We ran AM05 on HgZn$_{2}$S$_{3}$ (space group P3m1) and found that its bulk modulus B is 65 GPa.
Experiment gives ZrO2 (P21/c) a bulk modulus of 210 GPa (ZrO2 type, 7-coordinated). We ran PET-OMAD-S (machine-learned potential) on m-zirconium(IV) oxide and found that its bulk modulus B is 157 GPa.
We ran DFT (LDA) on Pd$_{2}$Cd$_{3}$ (space group P-3m1) and found that its bulk modulus B is 122 GPa.
We ran PET-OMAD-S (machine-learned potential) on sodium lutetium sulfide (NaLuS$_{2}$) (space group C2/m) and found that its bulk modulus B is 42 GPa.
As measured, BAs (cubic, F-43m) at ambient pressure has a bulk modulus of 148 GPa. When cubic boron monoarsenide (space group F-43m) (at 6 GPa) is calculated with DFT-PBEsol, the bulk modulus B is 165 GPa.
We ran PET-OMAD-S (machine-learned potential) on ordered Rb$_{0.75}$K$_{0.25}$I (space group Pm-3m) and found that its bulk modulus B is 11 GPa.
When Ti$_{3}$Ta$_{3}$Al$_{2}$ (space group R32) is calculated with EAM (force field), the bulk modulus B is 123 GPa.
We ran DFT-PBEsol on VWN2 (space group Imm2) and found that its bulk modulus B is 386 GPa.
Measurements on NbV (alloy, Im-3m) find a bulk modulus of 153.8 GPa (from elastic constants measured by in-situ neutron diffraction). We ran DFT-PBEsol on NbV (space group Pm-3m) and found that its bulk modulus B is 185 GPa.
We ran DFT-PBEsol on CuNiAl$_{2}$ (space group Fm-3m) and found that its bulk modulus B is 154 GPa.
We ran PET-OMAD-S (machine-learned potential) on zinc blende tin monocarbide and found that its bulk modulus B is 128 GPa.
We ran PET-OMAD-S (machine-learned potential) on SrCu$_{2}$Se$_{2}$ (space group I4/mmm) and found that its bulk modulus B is 62 GPa.
We ran DFT-PBEsol on In$_{2}$AlNP$_{2}$ (space group Imm2) and found that its bulk modulus B is 91 GPa.
We ran SevenNet-0 (machine-learned potential) on AuInSn (space group P4/nmm) and found that its bulk modulus B is 48 GPa.
We ran DFT-PBEsol on WHfN2 (space group P-6m2) and found that its bulk modulus B is 320 GPa.
When polar lithium osmate is calculated with DFT-PBEsol, the bulk modulus B is 172 GPa.
We ran DFT-PBEsol on NbW$_{2}$CN$_{2}$ (space group P-6m2) and found that its bulk modulus B is 386 GPa.
When TiSi$_{2}$C$_{3}$ (space group I-4m2) (+3% (001) biaxial strain) is calculated with DFT-PBEsol, the bulk modulus B is 175 GPa.
In experiments on unstrained C (graphite, P63/mmc), the bulk modulus is 33 GPa (298 K). We ran rev-vdW-DF2 on graphite (carbon) (space group P6$_{3}$/mmc) (+1% (0001) biaxial strain) and found that its bulk modulus B is 146 GPa.
When ScAg2 (space group I4/mmm) is calculated with PET-OMAD-S (machine-learned potential), the bulk modulus B is 98 GPa.
We ran DFT-PBEsol on HfSnO$_{4}$ (space group I4$_{1}$md) and found that its bulk modulus B is 208 GPa.
We ran PET-OMAD-S (machine-learned potential) on Al3NAs2 (space group I-4m2) and found that its bulk modulus B is 91 GPa.
We ran DFT-PBEsol on B2 IrAl (space group Pm-3m) (at 10 GPa) and found that its bulk modulus B is 294 GPa.
In experiments on ZnS (F-43m), the bulk modulus is 78 GPa (cubic, 293 K, polycrystal average from single-crystal data). When zinc blende ZnS is calculated with DFT-PBEsol, the bulk modulus B is 80 GPa.